Simulation summary

crystal & space group & method & volume [Å³ per atom] & experiment \\
\hline
monoclinic SnTiHfSe$_{3}$S$_{3}$ & Cm & HSE06+D3 & 23.7 & - \\
orthorhombic KCuO$_{2}$ (potassium cuprate(III)) & Cmcm & PET-MAD-S 1.6 (machine-learned potential) & 17.4 & volume 17.33 Å³/atom (diffraction) \\
orthorhombic Ru$_{2}$MoZr$_{3}$Si$_{3}$ & Amm2 & r²SCAN & 16.1 & - \\
PtNiAl3 & P21/m & PET-OMat-S (machine-learned potential) & 15.1 & - \\
monoclinic Nb$_{3}$TaN$_{4}$O$_{4}$ & Cm & LDA & 13.2 & - \\
hexagonal AlNiZr & P$\bar{6}$2m & PBEsol & 15.6 & - \\
LaNi2SbN & Cmcm & HSE03 & 16.1 & - \\
orthorhombic Li$_{12}$As$_{2}$BiP & Imm2 & SevenNet-0 (machine-learned potential) & 17.2 & - \\
orthorhombic RbCsBr$_{2}$F$_{2}$ & Cmcm & r²SCAN & 29.0 & - \\
Sr4CuAg3Zn2 & Cm & MACE-MPA-0 (machine-learned potential) & 27.3 & - \\
monoclinic Sc$_{6}$S$_{5}$ & C2/m & PBEsol & 18.1 & - \\
orthorhombic ordered Sc$_{0.6}$Ga$_{0.4}$N & Immm & r2SCAN+D3(BJ) & 10.6 & - \\
CuZnHgBSe4 & C2 & MACE-MPA-0 (machine-learned potential) & 21.9 & - \\
tetragonal Ga$_{4}$Zr$_{4}$TiHf & P4/m & PET-OMat-S (machine-learned potential) & 19.5 & - \\
Al2SSeTe & Cc & PET-MAD-S 1.6 (machine-learned potential) & 28.8 & - \\
tetragonal Zn$_{12}$Nb$_{2}$TiTa & I4/mmm & r2SCAN+rVV10 & 14.6 & - \\
tetragonal GaCu$_{2}$La$_{2}$ & P4/mbm & PBEsol & 21.9 & - \\
CdZn3Se3Te & P3m1 & HSE06 & 26.0 & - \\
monoclinic Al$_{2}$In$_{4}$P$_{2}$Sb$_{3}$As & Pm & r²SCAN & 28.7 & - \\
triclinic CdAg$_{2}$SiSeTe$_{3}$ & P1 & r²SCAN & 30.0 & - \\
CaZn2Si2 & I4/mmm & r²SCAN & 17.9 & - \\
orthorhombic Ga$_{2}$AlN$_{3}$ & Cmc2$_{1}$ & r²SCAN & 11.1 & - \\
wurtz-stannite SnCdAg$_{2}$S$_{4}$ & - & PBEsol & 23.8 & - \\
Zr10Ga2CdIn3 & Fmm2 & PET-OMat-S (machine-learned potential) & 21.8 & - \\